Calculated properties

Formula & Space group & Case & Method & Remark & Result & experiment \\
\hline
Zr₂InN MAX phase (101̄0) surface & - & - & RPBE & - & adsorption energy of H by RPBE -0.568 eV & - \\
Ag2In2SeS3 & C2 & neutral In vacancy & r²SCAN & - & change of the net moment by a vacancy 0.82 μB & - \\
ε-VO(PO₄) & Cc, #9 & Mn-for-vanadium substitution (Mn_V) & r2SCAN, against HSE06's band edges & - & defect's donor level, below the conduction-band bottom 2.52 eV; defect's acceptor level, above the valence-band top 2.18 eV; defect's deepest level, from the nearer band edge 1.12 eV & - \\
alpha-NaVO3 & C2/c & - & r²SCAN & - & bulk modulus 37 GPa & - \\
Hf5BSb3 & P63/mcm & (10-10) surface & BEEF-vdW, on RPBE's structures & - & adsorption energy of O by BEEF-vdW -2.92 eV & - \\
CaAlGe₂ & P3̄m1, #164 & - & r²SCAN & - & volume 22.0 Å³ per atom & - \\
K3SbS4 & Cmc21 & - & r2SCAN+rVV10 & - & net moment 0.00 μB per atom & - \\
chalcopyrite AgInTe₂ & - & - & the study of doping limits (r2SCAN, against HSE06's band edges) & - & n-type doping limit below the conduction-band bottom -0.012 eV; p-type doping limit above the valence-band top -0.14 eV & - \\
Ta₄VSi₃ (411) surface & I4/mcm, #140 & - & r²SCAN & - & surface energy 2.64 J/m² & - \\
Cs₁₆Hg₇BeI₈Br₂₄ (221̄) surface & Cm, #8 & - & r²SCAN & - & surface energy 0.09 J/m² & - \\
In₂Cr₃O₈ & C2/m, #12 & - & r2SCAN+rVV10 & - & shear modulus 67 GPa; Young's modulus 181 GPa & - \\
Y₂ZnS₄ & Pnma, #62 & - & r²SCAN & - & shear modulus 29 GPa; Young's modulus 78 GPa & - \\
HgCdTeSe & I2₁2₁2₁, #24 & - & HSE06 & - & calculated band gap 0.64 eV & - \\
LaGe (001) surface & Pnma, #62 & - & r²SCAN & on (001), with the saddle 0.22 eV below the gas & barrier to splitting gaseous NH3 in r2SCAN 0.00 eV & - \\
Sr3Pt2 & R-3 & - & r2SCAN+rVV10 & - & shear modulus 19 GPa; Young's modulus 49 GPa & - \\
LiNdSn₂O₆ (111) surface & Pmc2₁, #26 & - & r²SCAN & - & surface energy 1.33 J/m² & - \\
Sc₃SnB & Pm3̄m, #221 & - & r2SCAN+rVV10 & - & volume 19.9 Å³ per atom & volume = 19.10 Å³/atom (diffraction) \\
Y₆UO₁₂ & R3̄, #148 & - & r²SCAN & - & volume 14.1 Å³ per atom & - \\
La₅CuBi₃ (101̄0) surface & P6₃/mcm, #193 & - & PBEsol & - & surface energy 0.79 J/m² & - \\
MgP₂ & Pna2₁, #33 & Ta-for-P substitution (Ta_P) & the study of a defect (r2SCAN, along one configuration coordinate) & - & width of the defect's emission band at half its height, at 300 K 0.30 eV; defect's Huang-Rhys factor 13.4 & - \\
Cu₅Ge₂ & Cmcm, #63 & Zn interstitial defect (Znᵢ) & r²SCAN & - & change of the cell's net moment with one Zn atom added 0.00 μB & - \\
Y2ZrO5 & C2/c & - & HSE06 & - & calculated least direct gap 4.87 eV & - \\
Y₂Ni₄Ga₃ (150) surface & Cmce, #64 & non-spin-polarized & r²SCAN & - & work function 3.65 eV & - \\
TiTe₅ (041) surface & Cmcm, #63 & - & LDA & - & work function 4.73 eV & - \\